When AlMgB4 (P6/mmm) (2 + 2 superlattice) is calculated with WC, the density of states within about 0.4 eV of the Fermi level is 0.124 states/eV per atom.
When GaNiLu (P-6m2) is calculated with PBEsol+DMFT, the largest lasting moment of a d shell in the paramagnet is 0.060 μB, the largest instantaneous moment of a d shell is 1.016 μB and the mass enhancement of the quasiparticles is 1.144.
When ScZrSnN (P-6m2) is calculated with SevenNet-0 (machine-learned potential), the bulk modulus is 135 GPa.
We ran BEEF-vdW on Y2NS (R3m) and found that its theoretical band gap is 0.00 eV.
We ran HSE12 on In3ScO6 (P-6m2) and found that its theoretical smallest direct gap is 3.555 eV.
When D022 VPt3 (I4/mmm) is calculated with r2SCAN, the lattice constant a is 3.861 Å, the lattice constant c is 7.904 Å, the density is 17.93 g/cm³ and the mean distance to the nearest neighbour is 2.730 Å. Experiment gives VPt3 (I4/mmm) a = 3.846, c = 7.796 Å.
We ran PBEsol+SOC on Mn2SrP2 (Fmmm) and found that its net magnetic moment is 0.54 μB/atom.
When Ca2MnN2 (C2/m) is calculated with PBEsol, the net magnetic moment is 0.00 μB/atom.
When ordered AlP0.8As0.2 (I-4m2) (-3.6% uniaxial strain along [100]) is calculated with ωB97X (remark: doubtful: the k-mesh, or the interpolation on it, may be too coarse), the theoretical band gap is 7.40 eV.
We ran PBEsol on AuTi7 (P4/mmm) and found that its formation energy is -0.10 eV/atom.
We ran SOGGA on AlPdPt2 (Fmmm) and found that its formation energy is -0.69 eV/atom.
We ran r2SCAN on monoclinic HfO2 (at 4 GPa) and found that its shear modulus (Hill average) is 111.0 GPa, its Young's modulus (Hill average) is 280.9 GPa, its Poisson's ratio (Hill average) is 0.265, its longitudinal speed of sound in a polycrystal is 5.763 km/s and its transverse speed of sound in a polycrystal is 3.258 km/s. As measured, HfO2 (P21/c) at ambient pressure has a shear modulus of 109.2 GPa (powder, sonic resonance at room temperature). As measured, HfO2 (monoclinic, P21/c) at ambient pressure has a Young's modulus of 246 GPa (ceramic, 298 K). As measured, HfO2 (phase not stated) at ambient pressure has a Poisson's ratio of 0.2.